PdSn4 (Ccce): theory against experiment

### Volume
| source | value | notes |
|---|---|---|
| r2SCAN+D3(BJ)+SOC | 23.62 Å³/atom | calculated |
| r2SCAN+rVV10 | 23.73 Å³/atom | calculated |
| SevenNet-0 (machine-learned potential) | 24.89 Å³/atom | calculated |
| PET-OMat-S (machine-learned potential) | 24.9 Å³/atom | calculated |
| MS1 | 23.66 Å³/atom | calculated |
| MACE-MPA-0 (machine-learned potential) | 24.62 Å³/atom | calculated |
| PBE | 24.92 Å³/atom | calculated |
| LDA | 23 Å³/atom | calculated |
| PBEsol | 23.56 Å³/atom | calculated |
| PET-OMAD-S (machine-learned potential) | 23.48 Å³/atom | calculated |
| vdW-DF | 27.34 Å³/atom | calculated |
| r2SCAN | 24.17 Å³/atom | calculated |
| optB86b-vdW | 24.2 Å³/atom | calculated |
| rev-vdW-DF2 | 24.33 Å³/atom | calculated |
| expt. | 23.55 Å³/atom | diffraction |

### Bulk modulus
| source | value | notes |
|---|---|---|
| PBEsol | 68 GPa | calculated |
| r2SCAN+rVV10 | 70 GPa | calculated |
| PBE | 56 GPa | calculated |
| r2SCAN | 65 GPa | calculated |
| expt. | 89 GPa | powder |

### Debye temperature
| source | value | notes |
|---|---|---|
| r2SCAN | 209 K | calculated |
| expt. | 206 K | orthorhombic Ccca, single crystal, calorimetric, low-temperature specific heat |
| expt. | 230 K | orthorhombic PtSn4-type, single crystal, calorimetric, relaxation calorimetry |

### Formation energy
| source | value | notes |
|---|---|---|
| optB86b-vdW | -0.251 eV/atom | calculated |
| SevenNet-0 (machine-learned potential) | -0.259 eV/atom | calculated |
| BEEF-vdW | -0.202 eV/atom | calculated |
| SCAN | -0.203 eV/atom | calculated |
| MACE-MPA-0 (machine-learned potential) | -0.243 eV/atom | calculated |
| PET-OMAD-S (machine-learned potential) | -0.295 eV/atom | calculated |
| MS-PBEl | -0.292 eV/atom | calculated |
| vdW-DF-C09 | -0.273 eV/atom | calculated |
| LDA | -0.284 eV/atom | calculated |
| PBEsol | -0.297 eV/atom | calculated |
| r2SCAN | -0.151 eV/atom | calculated |
| PBE | -0.231 eV/atom | calculated |
| r2SCAN+rVV10 | -0.193 eV/atom | calculated |
| PET-MAD-S 1.6 (machine-learned potential) | -0.148 eV/atom | calculated |
| expt. | -135 kJ/mol, or -0.2798 eV/atom | formation enthalpy |